Ti2ScKO6 in Amm2 / PBE / unit-cell parameter a 7.686 Å / cell length b 5.498 Å / cell parameter along the c axis 5.829 Å / theoretical density 3.718 g/cm^3 / avg. NN distance r_NN 1.968 Å
wurtzite gallium phosphide / PBEsol / unit-cell parameter a 3.830 Å / cell parameter along the c axis 6.313 Å / theoretical density 4.171 g/cm^3 / avg. NN distance r_NN 2.350 Å; vs measured: GaP (P63mc): a = 3.839, c = 6.34 Å (nanostructure, powder X-ray diffraction); GaP (zincblende, F-43m): density 4.13 g/cm³ (300 K)
ZnMg2O3 in P-6m2, biaxially strained by +1% in the (0001) plane / r2SCAN / unit-cell parameter a 3.510 Å / cell parameter along the c axis 12.61 Å / theoretical density 3.997 g/cm^3 / avg. NN distance r_NN 2.027 Å / distance from magnesium to the closest atom in its first coordination shell 2.027 Å / d_max from Mg to its first coordination shell 2.111 Å
Ta4NbC5 in I4/mmm / PBE / unit-cell parameter a 3.166 Å / cell parameter along the c axis 22.38 Å / theoretical density 12.98 g/cm^3 / avg. NN distance r_NN 2.231 Å / distance from niobium to the closest atom in its first coordination shell 2.239 Å / d_max from Nb to its first coordination shell 2.249 Å
ZnSnO2 in P4mm / rev-vdW-DF2 / unit-cell parameter a 3.882 Å / cell parameter along the c axis 4.583 Å / theoretical density 5.195 g/cm^3 / avg. NN distance r_NN 2.073 Å
quartz (silica) in P3221, biaxially strained by +1% in the (0001) plane / r2SCAN / unit-cell parameter a 4.974 Å / cell parameter along the c axis 5.410 Å / theoretical density 2.582 g/cm^3 / avg. NN distance r_NN 1.613 Å / distance from oxygen to the closest atom in its first coordination shell 1.613 Å / d_max from O to its first coordination shell 1.617 Å; vs measured: unstrained SiO2 (alpha quartz, P3121): a = 4.913, c = 5.405 Å (298 K, X-ray powder diffraction); unstrained SiO2 (β-quartz (low-temperature form, trigonal), P3121): density 2.65 g/cm³ (293 K)
Cd2SiMoO7 in Cm, [010] axis strained uniaxially by -1% / PBEsol / unit-cell parameter a 6.629 Å / cell length b 9.056 Å / cell parameter along the c axis 5.091 Å / theoretical density 5.085 g/cm^3 / avg. NN distance r_NN 1.796 Å / distance from molybdenum to the closest atom in its first coordination shell 1.774 Å
β-zirconium nitride iodide / PBE+D3(BJ) / unit-cell parameter a 3.707 Å / cell parameter along the c axis 31.21 Å / theoretical density 6.227 g/cm^3 / avg. NN distance r_NN 2.456 Å / distance from nitrogen to the closest atom in its first coordination shell 2.150 Å / d_max from N to its first coordination shell 2.177 Å; vs measured: a = 3.718, c = 31.381 Å (single crystal, single-crystal X-ray diffraction); ZrNI (FeOCl type, Pmmn): density 5.31 g/cm³ (X-ray density, X-ray powder diffraction)
Al2AsSb in P3m1, biaxially strained by -3% in the (0001) plane / PBEsol / unit-cell parameter a 4.051 Å / cell parameter along the c axis 6.996 Å / theoretical density 4.186 g/cm^3 / avg. NN distance r_NN 2.493 Å / distance from antimony to the closest atom in its first coordination shell 2.576 Å / d_max from Sb to its first coordination shell 2.657 Å
TbTe2 in P4/nmm, biaxially strained by +1.5% in the (001) plane / PBEsol / unit-cell parameter a 4.425 Å / cell parameter along the c axis 8.812 Å / theoretical density 7.971 g/cm^3 / avg. NN distance r_NN 3.141 Å / distance from tellurium to the closest atom in its first coordination shell 3.129 Å / d_max from Te to its first coordination shell 3.282 Å
Ni4YB in P6/mmm, [11-20] axis strained uniaxially by +1.5% / PBEsol / unit-cell parameter a 4.919 Å / cell parameter along the c axis 6.841 Å / theoretical density 7.677 g/cm^3 / avg. NN distance r_NN 2.222 Å / distance from yttrium to the closest atom in its first coordination shell 2.819 Å / d_max from Y to its first coordination shell 3.420 Å
Si2SnGeO8 in Cmm2 / PBEsol / unit-cell parameter a 6.139 Å / cell length b 6.275 Å / cell parameter along the c axis 5.773 Å / theoretical density 5.607 g/cm^3 / avg. NN distance r_NN 1.819 Å